Crystal  Symmetry  System  observed  Theory  Remark  Result
Ni2Cu5  C2/m  (100) surface, 11.9 Å film  -  AM05  doubtful  DOS within ~0.2 eV of EF 0.691 states/eV per atom
In2AlNAs2(100) surface  Imm2  slab thickness = 7.7 Å  -  GGA-PBE  -  EA 4.6 eV
RuCoGaAl  P4mm  -  -  GGA-PBE  -  unit-cell edge length a 2.958 Å; c lattice constant 5.856 Å; crystal density 8.320 g/cm³; avg. NN distance rNN 2.535 Å; minimum nearest-neighbour distance 2.516 Å
Li6CoCl8  I4/mmm  Zn_Li center, 1 out of 12  -  GGA-PBEsol  doubtful  DOS within ~0.4 eV of EF 0.172 states/eV per atom; near-EF spin polarization -99.90 %
ScGaAl2P4(110) surface  P4/mmm  slab thickness = 10.3 Å  -  WC  -  DOS within ~0.2 eV of EF 0.317 states/eV per atom
FeSe  P4/nmm  sheet, 1 layer  FeSe (P4/nmm): work function = 5.05 eV (on the (001) face, by laser photoemission, on a cleaved crystal)  LDA  doubtful  vacuum work function 4.6 eV
TiVGe4  F222  -  -  GGA-PBE  -  volume 15 A^3/atom
In4GaAs2Sb3  R3m  -  -  MACE-MPA-0 (machine-learned potential)  -  bulk modulus K 45 GPa
ordered Sn0.25Si0.75O2  Cmmm  neutral V_O center (next to 1 O, 2 Si and 1 Sn), pure-element reservoirs, 24-atom supercell  -  AM05  doubtful: it includes the strain energy of another functional's geometry  defect formation energy 3.5 eV
TiTaC2(110) surface  P4/mmm  slab thickness = 4.4 Å  -  PET-MAD-S 1.6 (machine-learned potential)  -  surface energy 2.0 J/m^2
ordered Zr0.5Ti0.5Se2  P2/m  ultrathin sheet, 4 layers thick  -  r²SCAN  doubtful  DOS within ~0.2 eV of EF 0.115 states/eV per atom
AlN  F-43m  (110) surface, 7.7 Å film  -  r²SCAN  doubtful: it includes the strain energy of another functional's geometry  surface energy 2.5 J/m^2
SnSiO4  Cmmm  (010) surface, 9.7 Å film  -  HSE06@PBE  -  EA 5.2 eV
Sc2InN3  C2/m  C_N center (site 4 of 4), 8.33% C substitution  -  r²SCAN  -  unit-cell edge length a 16.79 Å; b-axis lattice constant 3.226 Å; c lattice constant 5.617 Å; average distance from the dopant site to its 6 nearest neighbors 2.314 Å; relative change in volume per atom 0.972 %
sulvanite-type Cu3TaS4  -  -  band gap = 2.75 eV (powder, optical measurement)  GGA-PBE  -  computed largest spacing between adjacent energy levels near the Fermi level 1.913 eV; computed energy gap between occupied and unoccupied states 1.913 eV
SnZnSe2  R3m  sheet, 3 layers  -  PBE+D3(BJ)  -  avg. NN distance rNN 2.566 Å; separation of the outermost nuclei along the surface normal 20.55 Å; mean spacing of neighbouring layers 7.838 Å